Calculated properties

Formula & Space group & Theory & Calculated band gap [eV] & observed \\
\hline
β-Ca2SiO4 & P21/c & HSE06 & 6.66 & - \\
SrSb4O11 & P6322 & HSE06 & 2.59 & - \\
monoclinic LaCO & C2/m & HSE06 & 4.42 & - \\
ScInSe3 & Cmc21 & HSE06+D3 & 1.26 & - \\
chalcopyrite CuGaTe2 & - & r²SCAN & 0.71 & band gap 1.24 eV (300 K, p-type) \\
scheelite ZrGeO4 & - & HSE06 & 5.79 & - \\
HfSi2O6 & C2/c & DD-r²SCANH with spin-orbit coupling & 9.51 & - \\
NiPt5 & Cmmm & r²SCAN & 0.00 & - \\
tetragonal ordered Mg0.5Cd0.5GeP2 & I-4 & HSEsol & 2.05 & - \\
cubic perovskite BaZrO3 & - & HSEsol & 4.69 & band gap 5.3 eV (cubic perovskite) \\
Ba3B2S6 & C2/c & HSE06 & 3.11 & - \\
PbSb2O6-type SrSb2O6 & P-31m & an optimally tuned hybrid with spin-orbit coupling & 5.93 & band gap 5.0 eV (powder, optical) \\
xenotime YPO4 & I41/amd & r²SCAN0 & 9.07 & optical gap 8.55 eV (powder, 7 K, exciton peak in VUV luminescence excitation spectrum) \\
zinc-blende ZnS & - & HSEsol & 3.29 & band gap 3.6 eV (sphalerite) \\
monoclinic CaCu2SiSeS3 & Cm & r²SCAN & 1.83 & - \\
CuGaI4 & I-4 & HSE06 & 2.97 & - \\